DFT results

* orthorhombic Ni$_3$Nb (space group Pmmn): DFT (r2SCAN) DOS near E$_F$ (about ±0.2 eV) 0.623 states/eV per atom
* L10 FePt (space group P4/mmm): DFT (r2SCAN) DOS near E$_F$ (about ±0.2 eV) 0.610 states/eV per atom, Fermi velocity averaged over the Fermi surface 5.382 10⁵ m/s, spin polarisation near the Fermi level -54.93 %, largest on-site spin moment 3.282 μ_B [lab value: ordered moment = 2.8 μB (for Fe, by neutron diffraction, on a bulk sample)]
* orthorhombic NbHf$_2$Sc (space group Pmm2), -1% biaxial strain parallel to (001): DFT (PBE) DOS near E$_F$ (about ±0.2 eV) 0.965 states/eV per atom, Fermi velocity averaged over the Fermi surface 2.828 10⁵ m/s, energy relative to the unstrained structure 2.413 meV atom⁻¹, mean biaxial stress (tension positive) -1.699 GPa
* Ni3In2Bi2 (space group C2/m): r2SCAN+rVV10 DOS near E$_F$ (about ±0.2 eV) 0.475 states/eV per atom
* In2B3As5 (space group Fmm2), at 0.5 GPa: DFT (LDA) (remark: doubtful) DOS near E$_F$ (about ±0.2 eV) 0.114 states/eV per atom
* rhombohedral Ni$_3$CoSi$_4$ (space group R3): rev-vdW-DF2 DOS near E$_F$ (about ±0.2 eV) 0.279 states/eV per atom
* TaPbSe2 (space group P-6m2): DFT (PBE) DOS near E$_F$ (about ±0.2 eV) 0.422 states/eV per atom, Fermi velocity averaged over the Fermi surface 5.152 10⁵ m/s
* rhombohedral SnCu$_2$Ag (space group R3m): PBEsol+D3(BJ) DOS near E$_F$ (about ±0.2 eV) 0.226 states/eV per atom